DFT results

CaBNO₅ in P3₁21 / SevenNet-l3i5 (machine-learned potential) (remark: without LO-TO splitting) / ω_max(Γ): 1217 cm^-1
Cd₄Au in I4/m / SevenNet-l3i5 (machine-learned potential) (remark: without LO-TO splitting) / ω_max(Γ): 118 cm^-1
ZnPd₆Ta in P4/mmm / HSE (remark: without LO-TO splitting) / ω_max(Γ): 217 cm^-1
carbon disulphide in Pnma / r2SCAN+D3(BJ) (remark: without LO-TO splitting) / ω_max(Γ): 1567 cm^-1; vs expt.: CS2 (Cmce): highest zone-centre phonon 1530 cm⁻¹ (ATR infrared)
Al₂SnCo in Cmcm / GGA-PBEsol (remark: without LO-TO splitting) / ω_max(Γ): 335 cm^-1
RhCuZn4 in C2/m / PET-OMAD-S (machine-learned potential) (remark: without LO-TO splitting) / ω_max(Γ): 226 cm^-1
t-elemental selenium / GGA-PBEsol (remark: without LO-TO splitting) / ω_max(Γ): 201 cm^-1; vs expt.: highest zone-centre phonon 237 cm⁻¹ (trigonal selenium, single crystal, A1, Raman)
lithium hexafluorogermanate in P321 / GGA-PBEsol (remark: without LO-TO splitting) / ω_max(Γ): 623 cm^-1